With r²SCAN+rVV10, we obtain for Sr2LaP2 (strontium lanthanum phosphide) (P-3m1) a volume per atom of 35.9 Å^3/atom. Calculations on Mg2NaGeN2 (P21/m) with r²SCAN+rVV10 yield a volume per atom of 15.2 Å^3/atom. In the lab, Pb2CsCl5 (I4/mcm) shows a volume of 30.19 Å³/atom (223 K, diffraction). With r²SCAN+rVV10, we obtain for tetragonal Pb2CsCl5 a volume per atom of 29.6 Å^3/atom. Calculations on Al2GeC2 (P-3m1) with r²SCAN yield a volume per atom of 12.6 Å^3/atom. In the lab, NbRbB2O6 (Pc) shows a volume of 13.71 Å³/atom (diffraction). With r²SCAN, we obtain for NbRbB2O6 (Pmn21) a volume per atom of 14.1 Å^3/atom. Calculations on InSiH2Cl (P21/m) with r²SCAN+rVV10 yield a volume per atom of 21.4 Å^3/atom. With r²SCAN, we obtain for CuCsHF5 (Ama2) a volume per atom of 16.2 Å^3/atom. Calculations on Cs2AgBi (Cmcm) with r²SCAN+rVV10 yield a volume per atom of 42.5 Å^3/atom. With r²SCAN, we obtain for LiB13C2 (Imma) a volume per atom of 7.7 Å^3/atom. Calculations on MoO2-type technetium(IV) oxide with r²SCAN yield a volume per atom of 10.8 Å^3/atom. With r²SCAN, we obtain for intermetallic Hf2Ta5Ag (P4/mmm) a volume per atom of 18.9 Å^3/atom. In the lab, Cs2UCl6 (P-3m1) shows a volume of 32.80 Å³/atom (diffraction). With r²SCAN+rVV10, we obtain for dicesium uranium hexachloride (P-3m1) a volume per atom of 31.8 Å^3/atom. Calculations on orthorhombic Ca2Si (Pnma) with HSE yield a volume per atom of 27.7 Å^3/atom. Measurements on In2Ge2O7 (C2/m) find a volume of 12.54 Å³/atom (diffraction). With HSE, we obtain for monoclinic indium digermanate a volume per atom of 13.0 Å^3/atom. Calculations on Na3Sm2Tl4 (I4/mmm) with r²SCAN yield a volume per atom of 28.0 Å^3/atom. Calculations on MgPb3Te2I4 (P-3m1) with vdW-DF3-opt2 yield a volume per atom of 36.9 Å^3/atom. Calculations on Hg3NbOF5 (Cm) with vdW-DF3-opt2 yield a volume per atom of 19.1 Å^3/atom. With r²SCAN, we obtain for ThPa3Co4Sn4 (I-42m) a volume per atom of 21.7 Å^3/atom. With r²SCAN+rVV10, we obtain for Na5SnSb4 (sodium tin antimonide) (P4/m) a volume per atom of 25.4 Å^3/atom. Experiment gives K2HgSnSe4 (I-42m) a volume of 28.27 Å³/atom (diffraction). Calculations on K2HgSnSe4 (potassium mercury tin selenide) (I-42m) with r²SCAN+rVV10 yield a volume per atom of 28.0 Å^3/atom. Calculations on ordered K0.5Na0.5BeF3 (P1) with r²SCAN+rVV10 yield a volume per atom of 13.1 Å^3/atom. With r²SCAN+rVV10, we obtain for lead tin tetrafluoride (R-3m) a volume per atom of 16.6 Å^3/atom. Calculations on TaSeS (P21/m) with r²SCAN yield a volume per atom of 22.0 Å^3/atom. When BaMoO4 (I41/a) is measured, the volume is 16.67 Å³/atom (298 K, diffraction). With r²SCAN, we obtain for barium molybdate(VI) (P3) a volume per atom of 21.1 Å^3/atom. With r²SCAN+rVV10, we obtain for BaTi2SnO6 (R3m) a volume per atom of 12.7 Å^3/atom. Calculations on CaYS2 (calcium yttrium sulfide) (I41/amd) with r²SCAN yield a volume per atom of 21.8 Å^3/atom. With HSE, we obtain for SnSr3SeS3 (R3m) a volume per atom of 28.4 Å^3/atom. With r²SCAN, we obtain for Ti2InN (R-3m) a volume per atom of 14.4 Å^3/atom. Calculations on Na2Pt3Se (sodium platinum selenide) (R-3m) with GGA-PBEsol yield a volume per atom of 17.7 Å^3/atom. Calculations on Y3Mg3Pt4Au2 (P-3m1) with r²SCAN yield a volume per atom of 19.3 Å^3/atom. Calculations on KGaGe2O6 (C2221) with r²SCAN yield a volume per atom of 16.4 Å^3/atom. Calculations on CaIrB (Cmce) with r²SCAN yield a volume per atom of 18.0 Å^3/atom.